Computed values

Calculations on tetragonal BeGeK2Te4 [I-4] (biaxially strained by +3% in the (001) plane) with hybrid DFT (HSE06) yield a computed VBM–CBM gap of 1.46 eV. With GW (G0W0 from r²SCAN), we obtain for monoclinic ordered In0.25Al0.5Ga0.25As0.5Sb0.5 [Pm] (biaxially strained by +0.75% in the (010) plane) a computed VBM–CBM gap of 0.82 eV. Calculations on monoclinic strontium triarsenide [C2/m] (constrained to the SrP3 lattice) with DFT (PBEsol) yield a mean density of states in a window of roughly ±0.2 eV centred on EF of 0.073 states/eV per atom. With r²SCAN+D3(BJ), we obtain for RbBeCl3 [Cmc21] (+2.4% uniaxial strain along [001]) (remark: without LO-TO splitting) a highest optical phonon frequency at Γ of 637 cm^-1. With DFT (LDA), we obtain for tetragonal La2O5Sr3Te [P4/mmm] an E_f of -2.85 eV per atom. Calculations on rhombohedral AsS3Sn [R-3] with r²SCAN+rVV10 yield an orientationally averaged effective hole mass (harmonic average) of 0.688 m_0 and a largest normal-mode wavenumber at the simulation cell's Brillouin-zone center of 400.4 cm^-1. Calculations on CaPb4Se4S [I4/m] with PET-OMat-S (machine-learned potential) yield an E_f of -0.85 eV per atom. With TM, we obtain for trigonal BaBiMg2Sb [P3m1] (constrained to the SrMg2SbBi lattice) a computed smallest direct gap of 1.310 eV. With EAM (force field), we obtain for trigonal Au2Pt3 [P-3m1] (biaxially strained by +2% in the (11-20) plane) a strain energy of 10.13 meV per atom and an average in-plane normal stress (+ tensile, − compressive) of 4.995 GPa. With hybrid DFT (HSE06), we obtain for Heusler Co2GeMn (biaxially strained by -3% in the (001) plane) a mean atomic volume of 11.4 Å³ per atom. With hybrid DFT (HSE06), we obtain for C15 Cr2Nb (+1.6% [001] uniaxial strain) a lowest Γ-point phonon frequency excluding acoustic modes (imaginary reported as negative) of 194.2 cm^-1. With DFT (PBEsol), we obtain for orthorhombic CaCdS4Zn2 [Amm2] (-1.5% [100] uniaxial strain) a strain energy of 1.011 meV per atom and a σ (uniaxial, tension positive) of -0.948 GPa. Calculations on D03 GaMn3 with SevenNet-l3i5 (machine-learned potential) (remark: not the ground state) yield a lowest Γ-point phonon frequency excluding acoustic modes (imaginary reported as negative) of 87.06 cm^-1. Calculations on tetragonal AuPdZr2 [P4/mmm] with PET-MAD-S 1.6 (machine-learned potential) (remark: without LO-TO splitting) yield a highest optical phonon frequency at Γ of 217 cm^-1. With DFT (PBEsol), we obtain for rhombohedral N3WY [R3c] (-3% axial strain along [11-20] at fixed cross-section) a strain energy of 13.76 meV per atom and a σ (uniaxial, tension positive) of -12.52 GPa. When unstrained CaMoO4 (I41/a) is measured, the volume is 12.98 Å³/atom (diffraction). With DFT (LDA), we obtain for scheelite-type CaMoO4 [I41/a] (-1% uniaxial strain along [001]) a mean atomic volume of 12.3 Å³ per atom.